Computed values

crystal, space group, system, functional, remark, result, experimental value
N₄Y₃Zr₂, No. 164, -, DFT-PBEsol, -, calculated VBM–CBM gap 0.0 eV, -
C₄Cr₃Mo₂Nb₂V, No. 107, -, AM05, -, calculated VBM–CBM gap 0.0 eV, -
AlNb₂V₃, No. 166, -, WC, -, calculated VBM–CBM gap 0.0 eV, -
InFeB2O6, R-3, -, DFT-PBEsol, not the ground state, C33 201.9 GPa; C44 72.09 GPa; largest atomic spin magnetic moment 3.975 Bohr magnetons; Poisson's ratio from the Hill-averaged bulk and shear moduli 0.301; longitudinal sound velocity vl (polycrystalline) 7.546 km/s; transverse elastic wave velocity in the polycrystal 4.026 km/s, -
Cu₂S₃SeSiZn, No. 8, -, r2SCAN50, -, calculated VBM–CBM gap 5.0 eV, -
H4SnNCl3, R3, at 4.5 GPa, MACE-MPA-0+D3(BJ) (machine-learned potential), -, cell volume per atom 16 Å³ per atom, -
RuAl2, Fddd, -0.5% biaxial strain in the (100) plane, hybrid DFT (HSE06), -, "calculated minimum vertical band gap 1.750 eV; ΔE vs. the undeformed cell 0.919 meV per atom; average in-plane normal stress (+ tensile, − compressive) -2.181 GPa", -
Bi₂Ca₃, No. 164, -, PBEsol+D3(BJ), -, cell volume per atom 32 Å³ per atom, -
RbInSe, Cmcm, "+2% uniaxial strain along [010], other dimensions held", mBJ, -, calculated VBM–CBM gap 0.6 eV, -
S₂Se₃TeTi₃, No. 156, +3.6% shear strain between [11-20] and [1-100], MS-PBEl, -, DOS within ~0.2 eV of EF 0.289 states/eV per atom, -
AgSbSr, No. 187, -, DFT (LDA), -, C13 19.99 GPa; C33 73.78 GPa; C44 20.80 GPa; Poisson's ratio from the Hill-averaged bulk and shear moduli 0.278; longitudinal sound velocity vl (polycrystalline) 3.814 km/s; transverse elastic wave velocity in the polycrystal 2.115 km/s, "AgSbSr (P63/mmc): longitudinal speed of sound = 3.803 km/s (polycrystal, 295 K, ultrasonic pulse), transverse speed of sound = 2.236 km/s (polycrystal, 295 K, ultrasonic pulse)"
Nb3W2, I4/mmm, -, DFT (r2SCAN), -, density 12.60 g/cm³; mean nearest-neighbour distance 2.785 angstrom; a 3.238 angstrom; cell length c 16.25 angstrom; mean distance between the Nb site and its first-shell neighbors 2.960 angstrom, -